C₄H₈CuN₂O₄ (P2₁/c, no. 14) | vdW-DF-cx | net magnetization: 0.05 μ_B/atom
LaAl₅Sr₄ (P4/mmm, no. 123) | DFT-r2SCAN | theoretical density: 3.430 g/cm3 | mean NN distance: 3.377 Å | lattice parameter along the a axis: 3.941 Å | cell length c: 19.46 Å | average first-shell bond length around the Al site: 3.514 Å
Ga₂PbPt₂ (P6₃/mmc, no. 194) | DFT-r2SCAN | cell volume per atom: 19.4 Å3/atom
Ti₃Ta₂Si₄ (P2₁/c, no. 14) | PET-OMAD-S (machine-learned potential) | cell volume per atom: 14.7 Å3/atom
Ba₃SiS (Imma, no. 74) | SG4 | lowest optical phonon frequency at Γ (imaginary shown as negative): -29.99 cm⁻¹
HgSbAs (P3m1, no. 156) | PBEsol+D3 | DOS within ~0.2 eV of E_F: 0.295 states/eV per atom
CuNb2O6 (P42/mnm) | DFT-PBEsol | cell volume per atom: 11.3 Å3/atom; vs experiment: CuNb2O6 (Pbcn): volume 11.26 Å³/atom (diffraction)
La2Ru2GaSi (P4mm) | DFT-PBEsol | cell volume per atom: 21.4 Å3/atom